Computed values

Compound	Space group	Case	experimental value	Method	Remark	Result
SrSnO3	Imma	+2.25% shear strain between [010] and [100]	-	r²SCAN	-	mean nearest-neighbor separation 2.144 Å; distance from strontium to the closest atom in its first coordination shell 2.505 Å; maximum distance from Sr to its first-shell neighbors 2.697 Å
TaNbNi	Fmmm	-	-	GGA-PBEsol	without LO-TO splitting	ω_max(Γ) 333 1/cm
Mn3Pt	Pm-3m	-	-	r²SCAN	-	magnetic moment per atom 2.66 μB per atom
Ir3Si	I4/mcm	-	-	PET-OMAD-S (machine-learned potential)	-	c44 103.0 GPa; Poisson's ratio from the Hill-averaged bulk and shear moduli 0.312; longitudinal acoustic velocity (polycrystalline average) 5.099 km s⁻¹; transverse wave speed cT in a polycrystalline solid 2.667 km s⁻¹; θD^el 372.2 K
MoRu4Co	R3	-	-	HSE	-	ΔHf 0.21 eV atom⁻¹
Rb2SeCl6	Fm-3m	-	-	PET-MAD-S 1.6 (machine-learned potential)	-	ΔHf -1.35 eV atom⁻¹
rhombohedral Sb	R-3m	-0.5% biaxial strain in the (11-20) plane	unstrained Sb (rhombohedral beta-phase (grey arsenic type), R-3m): highest zone-centre phonon = 149.2 cm⁻¹ (Raman spectroscopy)	HSE12	without LO-TO splitting	ω_max(Γ) 173 1/cm
MgSiO3 post-perovskite	Cmcm	+2% uniaxial strain along [010], other dimensions held	unstrained MgSiO3 (R-3): highest zone-centre phonon = 802 cm⁻¹ (powder, 293 K, Raman spectroscopy)	r²SCAN	without LO-TO splitting	ω_max(Γ) 819 1/cm
Pd2InAl	Fm-3m	-	-	LDA	-	volume 15.3 A^3/atom
InAlBAs3	Pmn21	-	-	HSE	-	calculated Eg 1.07 eV
Rb2TeS2	Cmc21	-	-	PET-OMAD-S+D3(BJ) (machine-learned potential)	-	frequency of the lowest Γ-point optical mode (negative values denote imaginary frequencies) 55.40 1/cm
MgScIrCu	F-43m	-	-	HSE	-	calculated Eg 0.00 eV
CdV4GaC2	P-6m2	-	-	N12	-	N(E) within ~0.2 eV of EF 0.493 states/eV per atom
Mn6N	P-31m	+1.6% biaxial strain parallel to (0001), zero out-of-plane strain	-	HSE	-	calculated Eg 0.00 eV
La3RhZn2	P4/mmm	-	-	GGA-PBEsol	-	N(E) within ~0.4 eV of EF 0.890 states/eV per atom; ω_max(Γ) of the simulation cell 132.7 1/cm
MoNi3	Pm-3n	-	-	LDA	doubtful: it includes the strain energy of another functional's geometry	ΔHf -0.06 eV atom⁻¹
HfPt2Ni	P4/mmm	-	-	SG4	-	volume 14.7 A^3/atom
InAl2BP4	R3m	under 4 GPa	-	GGA-PBEsol	-	lattice constant a 3.703 Å; unit-cell parameter c 37.44 Å; ρ 3.401 g/cm³; mean nearest-neighbor separation 2.216 Å; distance from indium to the closest atom in its first coordination shell 2.420 Å; maximum distance from In to its first-shell neighbors 2.488 Å
Hf2GaC	R-3m	[11-20] axis strained uniaxially by +1.5%	-	HISS	-	N(E) within ~0.2 eV of EF 0.221 states/eV per atom; ⟨vF⟩ 6.884 10⁵ m/s; strain energy 3.097 meV atom⁻¹; uniaxial normal stress (compression negative) 4.019 GPa
MnGa	P213	on the lattice of MnSi	-	HISS	-	N(E) within ~0.2 eV of EF 0.479 states/eV per atom; spin polarization P close to the Fermi level -54.45 %; maximum local spin moment 3.796 μ_B
TaMnCrS6	Cm	-	-	rVV10	-	ΔHf -0.88 eV atom⁻¹
CaPtAl3	I4mm	-	-	r²SCAN	-	volume 19.6 A^3/atom
ordered CaPdRuSi1.5Ge0.5	C2	-	-	GGA-PBEsol	-	calculated Eg 0.00 eV
Au2TiSe3	Imm2	-	-	optB88-vdW	-	ΔHf -0.38 eV atom⁻¹